PBE0@PBE run on α-gallium arsenate, (112̄0) biaxial strain, ε = +3% finished: theoretical E_g^dir = 5.641 eV
DFT-PBEsol run on 39R-silicon carbide, +2.25% uniaxial deformation along [0001], cell otherwise fixed finished: theoretical E_g^dir = 2.820 eV; vs measured: unstrained SiC (3C, F-43m): smallest direct gap = 5.8 eV (X5v-X1c critical point transition, assigned with band calculation, reflectivity)
DFT-r2SCAN run on In3PAs2 (space group Cmc21) finished: theoretical E_g^dir = 0.452 eV; vs measured: In3PAs2 (alloy, F-43m): band gap = 0.7 eV (0 K, transmission edge and photoluminescence)
DFT-PBEsol run on CdLaScO₄ (space group No. 107) finished: theoretical E_g^dir = 1.699 eV
DFT-PBE run on LaLuAl₂O₆ (space group No. 123) finished: theoretical E_g^dir = 3.594 eV
optB88-vdW run on Ce₂TiO₆ (space group No. 164) finished: theoretical E_g^dir = 1.064 eV
DFT (LDA) run on ordered GeSe₀.₅Te₀.₅ (space group No. 8), +0.75% uniaxial strain parallel to [010] finished: theoretical E_g^dir = 0.575 eV
HSE06@PBE run on tin disulfide, sheet, uniaxial Δa/a_0 = +1.6% at fixed transverse dimensions, with a the shortest lattice vector finished: theoretical E_g^dir = 2.607 eV
r2SCAN+rVV10 run on Cd₃S₂Se (space group No. 156), (0001) biaxial strain, ε = +0.75% finished: theoretical E_g^dir = 1.069 eV
HSE06@PBE run on CdZn₃S₂Se₂ (space group No. 156), (0001) biaxial strain, ε = -3.6% finished: theoretical E_g^dir = 1.390 eV
PBE0 run on Mg5Se2Te3 (space group C2/m), +3.38% shear strain between [100] and [010] finished: theoretical E_g^dir = 2.249 eV
LAK run on YInGa₂O₆ (space group No. 164), (0001) biaxial strain, ε = -3% finished: theoretical E_g^dir = 3.280 eV
HSE06@PBE run on Ge₂HfSnO₆ (space group No. 107), at a pressure of 6 GPa finished: theoretical E_g^dir = 3.599 eV
DFT-PBEsol run on MgZnSn₂O₆ (space group No. 146) finished: theoretical E_g^dir = 2.085 eV
PBE0@PBE run on wurtzite zinc oxide, shear strain of +5.4% between the [11̄00] and [0001] directions finished: theoretical E_g^dir = 3.111 eV; vs measured: unstrained ZnO (hexagonal, P63mc): band gap = 3.3 eV
vdW-DF-cx run on CdHgSSe (space group No. 25), (001) biaxial strain, ε = +2.4% (remark: doubtful: the gap is so narrow that the bands may be crossed or inverted) finished: theoretical E_g^dir = 0.061 eV
DFT-HSE06 run on 2H-aluminum phosphide finished: theoretical E_g^dir = 3.240 eV; vs measured: AlP (zincblende, F-43m): smallest direct gap = 3.63 eV (4 K, optical)
HSE06@PBE run on InAlO3 (space group R3c), +0.75% biaxial strain in the (0001) plane finished: theoretical E_g^dir = 3.950 eV
GW (G0W0@PBE) run on NbVO₅ (space group No. 8) finished: theoretical E_g^dir = 3.485 eV
HSE06@PBE run on mercurous bromide (space group No. 139) finished: theoretical E_g^dir = 3.353 eV
DFT-PBE run on Al₃P₂As (space group No. 156) finished: theoretical E_g^dir = 2.310 eV
GLLB-SC run on indium monosulfide (space group No. 160) finished: theoretical E_g^dir = 1.582 eV; vs measured: InS (β, orthorhombic): smallest direct gap = 2.58 eV
GW (G0W0@PBEsol) run on tungsten dinitride (space group No. 194) finished: theoretical E_g^dir = 2.162 eV
HSE06@PBE run on Li₂SbOF₅ (space group No. 144) finished: theoretical E_g^dir = 4.484 eV
HSE06@PBE run on InGaAlN₃ (space group No. 156), (112̄0) biaxial strain, ε = +1.5% finished: theoretical E_g^dir = 2.465 eV
DFT-r2SCAN run on Ba₂SnTiO₆ (space group No. 99), initial structure: P4mm finished: theoretical E_g^dir = 3.486 eV
PBEsol0 run on Mg2YVO6 (space group Cc) finished: theoretical E_g^dir = 4.351 eV
PBEsol+U run on LiLaV₂O₇ (space group No. 119), +3% uniaxial deformation along [110], cell otherwise fixed finished: theoretical E_g^dir = 0.888 eV
DFT-HSE06 run on ordered GaP₀.₈₇₅As₀.₁₂₅ (space group No. 8) finished: theoretical E_g^dir = 2.254 eV
PBE+rVV10L run on LiTaO3 (space group R-3c) finished: theoretical E_g^dir = 3.292 eV; vs measured: LiTaO3 (R3c): smallest direct gap = 4.9 eV (298 K)
DFT (LDA) run on ordered Sn₀.₅Si₀.₅O₂ (space group No. 173) finished: theoretical E_g^dir = 2.885 eV
DFT-PBE run on wurtzite beryllium telluride (space group No. 186), +1.5% uniaxial strain parallel to [112̄0] finished: theoretical E_g^dir = 2.646 eV; vs measured: unstrained BeTe (F-43m): smallest direct gap = 4.1 eV (298 K)